Simulation summary

[DFT-PBE] ordered MgSn₀.₅Ge₀.₅O₃ (space group R3): static dielectric constant = 13
[SevenNet-l3i5 (machine-learned potential)] ordered Cs₃SI₀.₅Cl₀.₅ (space group P6̄m2): elastic constant C11 = 20.54 GPa, elastic constant C12 = 27.43 GPa, elastic constant C13 = 22.47 GPa, elastic constant C33 = 42.47 GPa, elastic constant C44 = 2.01 GPa
[MACE-MPA-0 (machine-learned potential)] niobium titanium oxide (Nb₃TiO₈) (space group C2/m), -3% (001) biaxial strain: ΔE vs. the undeformed cell = 15.45 meV atom⁻¹, mean in-plane stress (negative in compression) = -6.987 GPa
[DFT-PBE] barium beryllium sulfide (BaBeS₂) (space group P3m1): theoretical smallest direct gap = 2.328 eV
[DFT-r2SCAN] Hf2TiMoN4 (space group P4mm): atomic volume = 11 A^3/atom
[DFT-PBE] ordered Sc₀.₅Ga₀.₅N (space group P3m1) (remark: doubtful): mh* (harmonic average over directions) = 0.730 mₑ
[DFT-PBE] α-Si₃N₄: atomic volume = 11 A^3/atom [experimental value: volume 10.49 Å³/atom (diffraction)]
[CHGNet 0.3.0 (machine-learned potential)] L12 TaCo3 (space group Pm-3m), -1.5% biaxial strain in the (110) plane: atomic volume = 12 A^3/atom [experimental value: unstrained TaCo3 (Pm-3m): volume 12.36 Å³/atom (diffraction)]